GeYSbS4 (space group I-4m2) by PET-MAD-S 1.6 (machine-learned potential) → formation energy from the elements -0.94 eV atom⁻¹
Ge₃N₈Si₃ (space group Pm), (100) plane strained biaxially by -1.5%, remaining dimensions unchanged by HSE06@PBE → computed min. direct gap 5.191 eV
Al₉NbTa₂ (space group Fmmm) by DFT (PBEsol) → volume per atom 15.8 Å³/atom
calcite-type CMnO₃ by DFT (PBE) (remark: doubtful) → directional harmonic mean hole mass ⟨1/mh*⟩⁻¹ 3.556 m₀
MoO₆W (space group Imma), [010] axis strained uniaxially by +0.5% by DFT (PBEsol) → strain energy 0.414 meV/atom, uniaxial normal stress (compression negative) 2.341 GPa
O₄SiZr (space group I4₁/amd), [001] axis strained uniaxially by +1.5% by PET-OMat-S (machine-learned potential) → volume per atom 11.3 Å³/atom; vs measured: unstrained O4SiZr (I41/amd): volume = 10.94 Å³/atom (diffraction)
CoSbS (space group P213) by DFT (r2SCAN) → lowest Γ-point phonon frequency excluding acoustic modes (imaginary reported as negative) 119.4 cm⁻¹
Al₂AsP (space group P4̄m2), [110] axis strained uniaxially by -0.5% by DFT (PBE) → total (electronic + ionic) dielectric constant 11.0
CsCl-type BeNi, biaxial ε∥ = +1.6%, (001) plane by DFT (PBE) → computed Eg 0.00 eV
delafossite AgLuO₂, [112̄0] axis strained uniaxially by +1.5% by DFT (PBEsol) → computed Eg 2.14 eV
Ga₂Mn₆Sn₄Zr (space group P6/mmm) by DFT (PBE) → maximum spin magnetic moment on a single atom 2.470 Bohr magnetons
SSe₃W₂, two-dimensional (2D) nanosheet by HSE06@PBE (remark: doubtful) → ionization potential (IP) 5.54 eV
GaInS₂ (space group R3m), biaxial ε∥ = +2%, (0001) plane by PBE+D3(BJ) → lowest Γ-point phonon frequency excluding acoustic modes (imaginary reported as negative) 56.31 cm⁻¹
S₅Se₃Sn₄ (space group R3m), [11̄00] axis strained uniaxially by -2.25% by DFT-LDA (remark: doubtful: the gap is so narrow that the bands may be inverted) → me* 0.32 m₀
Ta2VTiSi4 (space group Pmm2) by optB88-vdW → average DOS within approximately ±0.2 eV of the Fermi level 0.450 states/eV per atom
B₂Ga₃P₃Sb₂ (space group R3m), P = 4 GPa by DFT (PBE) → relative volume variation -4.824 %
h-NSc by rSCAN → computed Eg 0.82 eV; vs measured: NSc (Fm-3m): band gap = 0.9 eV
Sr4SeS3 (space group Pm-3m) by DFT (PBE) → me* 0.40 m₀
chalcopyrite As₂MgSn by PW91 → directional harmonic mean hole mass ⟨1/mh*⟩⁻¹ 0.100 m₀
CuZr (space group Pm3̄m), biaxial ε∥ = +1.5%, (001) plane by DFT (r2SCAN) → volumetric mass density 7.418 g/cm³, mean nearest-neighbour (NN) spacing 2.824 Å, shortest Zr nearest-neighbour distance 2.824 Å, largest Zr–ligand distance in the first coordination shell 2.824 Å, ε⊥ (normal to the (001) plane) -2.462 %; vs measured: unstrained CuZr (amorphous, metallic glass): density = 7.33 g/cm³
CdPb₃SeTe₃ (space group Amm2) by PET-MAD-S 1.6 (machine-learned potential) → formation energy from the elements -0.53 eV atom⁻¹
HfNb (space group P2₁/m) by DFT (PBE) → volume per atom 20.1 Å³/atom
Ge₃Sn₄Ta (space group P3m1) by DFT-LDA → computed Eg 0.00 eV
HgMgS₅Zn₃ (space group R3m) by PET-MAD-S 1.6 (machine-learned potential) → volume per atom 21.4 Å³/atom
AlGa₄InSb₆ (space group P3m1) by DFT-LDA → computed Eg 0.00 eV
cubic BaO₃Ti (space group Pm3̄m), biaxial ε∥ = -1.2%, (001) plane by DFT (PBE) → me* 0.60 m₀; vs measured: unstrained BaO3Ti (P4mm): electron mass = 6.5 m_e
MgS₅TeZn₅ (space group P3m1) by DFT (PBE) → volume per atom 22.1 Å³/atom
BaBi₆Sr (space group P4/mmm), [100] axis strained uniaxially by -2% by DFT (PBE) (remark: doubtful) → average DOS within approximately ±0.2 eV of the Fermi level 0.546 states/eV per atom, strain energy 0.368 meV/atom
AsGaPTl (space group Pmm2), using the InGaPAs cell parameters by DFT (PBEsol) → modulus of rigidity (Hill average) 32.66 GPa, aggregate Young's modulus Y (VRH) 85.08 GPa, Poisson's ratio (Hill) 0.302, longitudinal wave velocity of the polycrystalline aggregate 4.185 km s⁻¹, vt (polycrystal) 2.227 km s⁻¹, Debye temperature from elastic wave velocities 257.0 K
O₆SnSr₂Ti (space group Fm3̄m) by SevenNet-l3i5 (machine-learned potential) → formation energy from the elements -2.67 eV atom⁻¹
Co₃Fe₂Pt₃ (space group P4̄m2) by CHGNet 0.3.0 (machine-learned potential) → volume per atom 13.0 Å³/atom
Al₂CoRh (space group Imm2) by DFT (PBE) → volumetric mass density 7.100 g/cm³, mean nearest-neighbour (NN) spacing 2.496 Å, lattice parameter along the a axis 4.147 Å, b lattice parameter 5.878 Å, c 12.42 Å, mean first-shell distance at the Rh site 2.637 Å